DFT results

PET-OMat-S+D3(BJ) (machine-learned potential) run on ordered Cs₀.₄Li₀.₆Br (C2/m, monoclinic) finished: formation energy = -1.9 eV per atom
SCAN+rVV10 run on In9GaSn2 (P4/mmm), neutral Ga interstitial, 24-atom cell, from the pure elements (remark: doubtful: it includes the strain energy of another functional's geometry) finished: energy of formation = 0.1 eV
DSH run on V₄Ba₃O₁₃ (C2/c, monoclinic), Br-for-O substitution (Br_O) (site 1 of 7), 1/26 substitution finished: calculated gap between the highest occupied and lowest unoccupied levels = 2.914 eV, net spin magnetization integrated over the cell = 1 Bohr magnetons, maximum spin magnetic moment on a single atom = 0.459 Bohr magnetons
PBEsol run on τ-AlMn (P4/mmm, tetragonal), W-for-Mn substitution (W_Mn), 1/16 substitution finished: substitution energy E_sub = 1.1 eV
HSE06 run on double perovskite IrCeSr₂O₆ (remark: doubtful) finished: calculated band gap = 1.1 eV; vs measured: band gap 0.3 eV (activation fit to high-temperature resistivity)
r2SCAN run on MgHf2Pd9 (P4/mmm), Li substituting for Pd (site 2 of 4), 1 in 18 finished: electronic density of states near the Fermi level (within about 0.4 eV) = 0.332 states/eV per atom
PBEsol run on AlMo₂N (P6₃/mmc, hexagonal) finished: electronic density of states near the Fermi level (within about 0.4 eV) = 0.702 states/eV per atom
r2SCAN run on KMgCsTe₂ (C2/m, monoclinic) finished: volume per atom = 44 A^3/atom